Calculated properties

InB3N4 in P-6m2, no. 187 / rev-vdW-DF2 / ΔHf 0.7 eV atom⁻¹
MoAlN in P4/nmm, no. 129 / DFT (PBE) / calculated Eg 0.0 eV
4H-zinc(II) sulfide in P6_3mc, no. 186 / PET-MAD-S 1.6+D3(BJ) (machine-learned potential) / volume 19 Å³/atom [observed: volume 19.81 Å³/atom (4-layer polytype, diffraction)]
TiSiC2 in R3m / r2SCAN meta-GGA / static dielectric constant ε0 18
Nb2CN in Imma, no. 74, +0.5% uniaxial strain along [100] / DFT (PBE) / unit-cell parameter a 4.451 Å / unit cell dimension b 4.439 Å / length of lattice vector c 17.94 Å / density 7.939 g/cm³ / average nearest-neighbour interatomic distance 2.196 Å / minimum distance from C to its nearest neighbors 2.171 Å
GeSiO4 in P6_3, no. 173, at 6 GPa / PET-OMat-S (machine-learned potential) / volume 15 Å³/atom
Ba2PCl in R-3m, -1.6% uniaxial strain along [11-20] / PET-OMat-S (machine-learned potential) / volume 36 Å³/atom [observed: unstrained Ba2PCl (R-3m): volume 35.15 Å³/atom (diffraction)]
zinc-blende indium(III) phosphide / DFT (PBE) / Hill-averaged shear modulus GH 30.98 GPa / polycrystalline Young's modulus (Hill) 79.14 GPa / elastic constant C11 86.47 GPa / elastic constant C12 45.62 GPa / elastic constant C44 40.96 GPa [observed: shear modulus 34.3 GPa (isotropic average of measured elastic constants), Young's modulus 95 GPa (polycrystal), C11 102.2 GPa (single crystal, 298 K), C12 57.6 GPa (single crystal, 298 K), C44 44.2 GPa (zinc blende, 300 K)]
BaSrNb2O6 in Fm-3m, no. 225 / MACE-MPA-0 (machine-learned potential) / bulk modulus K 163 GPa
TaWS2Se2 in P-6m2, no. 187 / PBE+D3(BJ) / unit-cell parameter a 3.283 Å / length of lattice vector c 12.41 Å / density 8.408 g/cm³ / average nearest-neighbour interatomic distance 2.502 Å / minimum distance from S to its nearest neighbors 2.436 Å / d_max from S to its first coordination shell 2.436 Å
PbAs2S4 in Pnma, no. 62, -2.25% uniaxial strain along [001], other dimensions held / DFT (PBE) / calculated Eg 0.7 eV
LiBaBi in P-62m, no. 189, -1% uniaxial strain along [0001] / DFT (PBE) / volume 34 Å³/atom
Rb2PbCdCl6 in P4/mmm, no. 123, on the lattice of Cs2PbCdCl6 / HSE06@PBE / calculated smallest direct gap 3.078 eV
Al8P3As5 in Pm, no. 6 / PET-OMat-S (machine-learned potential) / bulk modulus K 72 GPa
CuPt7 in Fm-3m, no. 225 / DFT (PBE) (remark: doubtful) / electronic density of states near the Fermi level (within about 0.2 eV) 1.180 states/eV per atom
NbSnTe4 in P3m1, no. 156, +1.5% biaxial strain in the (0001) plane / r²SCAN+rVV10 / electronic density of states near the Fermi level (within about 0.2 eV) 0.750 states/eV per atom